Computed values

Formula, Space group, Case, expt., Theory, Volume [Å^3/atom]
D022 TaPt₃, -, -, TaPt3 (Pmmn): volume = 15.39 Å³/atom (diffraction), LDA, 15.2
Cu2 Ga2 Mg1 Zn1, "P3̄m1, trigonal", -, -, LDA, 14.2
In1 Pt6 Sc1, "P4/mmm, tetragonal", -, -, PET-OMat-S (machine-learned potential), 16.3
zircon scandium vanadate, -, -, "volume = 11.79 Å³/atom (296 K, diffraction)", SG4, 11.7
Ga2 S1 Sb2 Se1 Te4, "P2/m, monoclinic", -, -, rVV10, 29.0
Lu2 O7 Ta1 Y1, "Cmcm, orthorhombic", -, -, SevenNet-l3i5 (machine-learned potential), 12.9
ordered ZrS₁.₅Te₀.₅, "P3m1, trigonal", -, -, rVV10, 25.4
TaMo3Se7Te, P3m1, at 1.5 GPa, -, BEEF-vdW, 21.7
monoclinic Nb₆C₅, -, -, volume = 12.00 Å³/atom (diffraction), vdW-DF3-opt2, 12.1
ordered K₀.₅Rb₀.₅Au, "P4/mmm, tetragonal", -, -, OFR2, 31.0
Hf1 S4 W1, "P6̄m2, hexagonal", -, -, HSE06+D3(BJ), 18.7
gamma-TeO2, P212121, -, volume = 15.23 Å³/atom (diffraction), AM05, 15.9